Simulation summary

Within HSE06, MnPS₃ in C2/m (remark: not the ground state) is found to have a computed VBM–CBM gap of 1.84 eV. In experiments on it, the optical gap is 2.94 eV (with localised transitions between d levels at lower energies, at 5 K). Within PBE, a two-dimensional (2D) nanosheet of HfS₂SeTeZr (remark: doubtful: the gap is so narrow that the bands may be crossed or inverted) is found to have a computed VBM–CBM gap of 0.05 eV. The (010) surface of YScInN3 in Imm2 (4.7 Å film) was studied in HSE06, where its computed VBM–CBM gap equals 2.36 eV. B₂Mg₃S₆ in Pnnm was studied in WC, where its computed VBM–CBM gap equals 1.72 eV. CdHgMg₄S₈Zn₂ in Cm was studied in HSE06@PBE, where its computed VBM–CBM gap equals 2.69 eV. Sn2S3Se in Cm was studied in LDA, where its computed VBM–CBM gap equals 0.67 eV. Within HSE06, a (11-20) slab of Hg₂S₄SeZn₃ in R3m (5.9 Å thin film) is found to have a computed VBM–CBM gap of 2.65 eV. A (1 1 0) slab of α-ClCs in Pm-3m (14.4 Å thin film) was studied in WC, where its computed VBM–CBM gap equals 4.58 eV. As measured, bulk ClCs (ClCs type, Pm-3m) has a band gap of 8.3 eV (mostly low-temperature values).